PbSc2HfO6 [P4/mmm, #123] by mBJ -> computed energy band gap 1.48 eV
BaTiO3 [Amm2, #38] by PBEsol -> computed energy band gap 2.10 eV; vs lab value: BaTiO3 (tetragonal, P4mm): band gap = 3.2 eV (approximate)
A7 Sb by PBE (remark: without LO-TO splitting) -> top zone-centre optical mode 146 cm-1; vs lab value: highest zone-centre phonon = 150.1 cm⁻¹ (rhombohedral beta-antimony, Raman microscopy)
MgZn2S3 [Pmm2, #25] by PBE -> cell volume per atom 21.1 A^3/atom
WMo3S8 [Pmm2], +1% biaxial strain in the (010) plane by rev-vdW-DF2 -> hole eff. mass (directional harmonic avg.) 0.716 m₀, E(ε) − E(0) 2.818 meV per atom, mean in-plane normal stress in the tension-positive convention 2.673 GPa
AlB2-type HfB2, pressure: 4 GPa by PBEsol -> lattice constant a 3.114 Å, c-axis length 3.433 Å, theoretical density 11.52 g/cm³, mean distance to the closest neighbouring atom 2.027 Å, shortest Hf–neighbor distance in the first coordination shell 2.486 Å, d_max from Hf to its first coordination shell 2.486 Å; vs lab value: HfB2 (P6/mmm) at ambient pressure: density = 11.19 g/cm³; HfB2 (hexagonal, P6/mmm) at ambient pressure: a = 3.141 Å
ordered Sc0.75In0.25N [Cmmm, #65], ε_biax = +1.2% in the (001) plane by PET-OMat-S (machine-learned potential) -> cell volume per atom 12.1 A^3/atom
As3Ga3N4Sb2 [P3m1, #156] by r2SCAN+rVV10 -> electronic DOS in a window of about ±0.4 eV centered on the Fermi energy 0.313 states/eV per atom
CdTeMoO6 [P-42_1m, #113], ε_biax = +1.2% in the (001) plane by LDA -> computed energy band gap 2.96 eV; vs lab value: unstrained CdTeMoO6 (tetragonal, P-421m): band gap = 3.59 eV
Co2NiSi6 [I4/mmm, #139], uniaxial [100] strain of +1% by BLYP -> electronic DOS in a window of about ±0.2 eV centered on the Fermi energy 0.261 states/eV per atom
Ge2Mn3O8 [P2_1/c, #14] by r2SCAN -> largest local spin magnetic moment μ_spin 4.500 μ_B
In2GaTl2Sb5 [Imm2] by PBE -> E_f -0.02 eV/atom
W2IrCu [Pmm2, #25] by PBE -> electronic DOS in a window of about ±0.2 eV centered on the Fermi energy 0.665 states/eV per atom, Fermi-surface average of vF 3.958 10⁵ m/s, Hill shear modulus 109.5 GPa, aggregate Young's modulus Y (VRH) 290.8 GPa, directionally averaged bare plasma frequency 4.851 eV, ⟨ρλ⟩ (orientational average) 9.886 10⁻¹⁶ Ω m²
cubic K2TeCl6 [Fm-3m, #225] by PET-OMAD-S (machine-learned potential) -> softest optical mode frequency at q = 0 (negative if unstable) -44.01 cm-1
ordered CuIn0.5Al0.5O2 [P-3m1, #164] by r2SCAN+D3(BJ) -> Hill shear modulus 52.44 GPa, aggregate Young's modulus Y (VRH) 141.9 GPa, elastic constant C11 216.6 GPa, elastic constant C12 92.47 GPa, elastic constant C13 112.8 GPa
LiTaO3 [R-3c, #167], pressure: 8 GPa by AM05 -> electron effective mass 0.63 m₀
aurostibite (AuSb2) by LDA -> softest optical mode frequency at q = 0 (negative if unstable) 41.89 cm-1
ordered Sb1.5As3.5Ga2 [R3m, #160] by PET-MAD-S 1.6 (machine-learned potential) (remark: doubtful: the cells may differ in a second way, such as a distortion that only some of them made, so their differences needn't come from the stated change) -> elastic constant C44 34.49 GPa
ordered Sn0.1Si0.9 [I-4, #82] by PBEsol -> cell volume per atom 21.2 A^3/atom
ordered In0.2Al0.8P0.4As0.6 [R3m, #160] by PBEsol -> hole eff. mass (directional harmonic avg.) 0.254 m₀
ordered Cd0.5Zn0.5O [P-4m2, #115], uniaxial [100] strain of -0.75% by PBE -> cell volume per atom 14.5 A^3/atom
Li5In4 [P-3m1, #164], uniaxial [11-20] strain of +2.4% by PBEsol -> electronic DOS in a window of about ±0.2 eV centered on the Fermi energy 0.170 states/eV per atom, E(ε) − E(0) 1.888 meV per atom, uniaxial stress σ (positive in tension) 1.510 GPa
MnFePtNi [Pmmm], +3% uniaxial strain along [001] by MACE-MPA-0 (machine-learned potential) -> cell volume per atom 13.2 A^3/atom
ordered InP0.6As0.4 [I-4m2, #119] by MACE-MPA-0 (machine-learned potential) -> E_f -0.24 eV/atom